DFT results

| crystal | symmetry | system | experiment | functional | result |
|---|---|---|---|---|---|
| B2 CoAl | Pm-3m | +2.25% uniaxial strain along [110], other dimensions held | - | PBE | lowest optical phonon at the zone centre (negative if imaginary) 300.8 cm⁻¹ |
| ZrWN | P4/nmm, No. 129 | - | - | SevenNet-l3i5 (machine-learned potential) | energy of formation -0.2 eV per atom |
| Li2O | Fm-3m | +2.4% biaxial strain in the (111) plane | - | rigid-ion Morse (force field) | energy relative to the unstrained cell 6.510 meV/atom; mean in-plane stress, positive in tension 5.066 GPa |
| hcp elemental magnesium | P6$_3$/mmc, No. 194 | at a pressure of 0.5 GPa | Mg (P63/mmc) at ambient pressure: volume = 23.79 Å³/atom (diffraction) | PET-OMAD-S (machine-learned potential) | volume 22 Å³ per atom |
| TaNiSi | F-43m | - | - | PBEsol | density of states within about 0.2 eV of the Fermi level 0.734 states/eV per atom; mean Fermi velocity 3.848 10⁵ m/s; shear modulus (Hill average) 78.85 GPa; Young's modulus (Hill average) 209.4 GPa; elastic constant C11 304.6 GPa; elastic constant C12 151.7 GPa |
| antifluorite dilithium telluride | - | +2.4% axial strain along [111] at fixed cross-section | - | PBE | mean electron mass 0.37 electron masses |
| CuZnP | F-43m | - | - | LDA | density of states within about 0.2 eV of the Fermi level 0.072 states/eV per atom |
| Al3N2P | Imm2 | - | - | PBEsol | elastic Debye temperature 726.8 K |